compound, symmetry, functional, remark, result, measured
olivine-type Al2MgS4, -, HSE06, -, calculated least direct gap 4.05 eV, "band gap = 4.14 eV (single crystal, 300 K, optical energy gap)"
orthorhombic MgGeN2, Pna21, HSE06, -, calculated least direct gap 4.18 eV; calculated band gap with spin-orbit coupling 4.17 eV; density 4.43 g/cm³; energy above competing phases -249 meV/atom, "density = 4.41 g/cm³ (X-ray density, X-ray powder diffraction); MgGeN2 (Pna21): band gap = 4.28 eV (film, optical transmittance)"
Ba3H5I, P-6m2, HSE06, -, calculated least direct gap 3.57 eV, -
Gd3NSe3, Pnma, HSE06, -, calculated least direct gap 1.86 eV, -
AlCdSSb, R3m, HSE06, -, calculated least direct gap 1.05 eV; calculated band gap with spin-orbit coupling 0.84 eV, -
SnTe4Zr, Cmc21, HSE06, -, calculated least direct gap 0.59 eV, -
BiCuTe2, P3m1, r2SCANh, -, calculated least direct gap 1.16 eV; density 7.41 g/cm³; energy above competing phases 27 meV/atom, -
IrO4Rb4, C2/m, r2SCAN, -, calculated least direct gap 1.09 eV, -
LiCl, P63mc, HSE06, -, calculated least direct gap 7.35 eV, LiCl (Fm-3m): optical gap = 8.6 eV (lowest absorption peak)
Cs4I5Tl, I4, HSE06, -, calculated least direct gap 4.31 eV; calculated band gap with spin-orbit coupling 3.84 eV, -
half-Heusler TbNiSb, F-43m, HSE06, 4f levels left out, calculated least direct gap 1.55 eV; calculated band gap with spin-orbit coupling 0.45 eV, -
orthorhombic LiMnO2, -, HSE06, -, calculated least direct gap 3.57 eV; density 4.25 g/cm³; energy above competing phases -46 meV/atom, density = 4.2 g/cm³ (orthorhombic)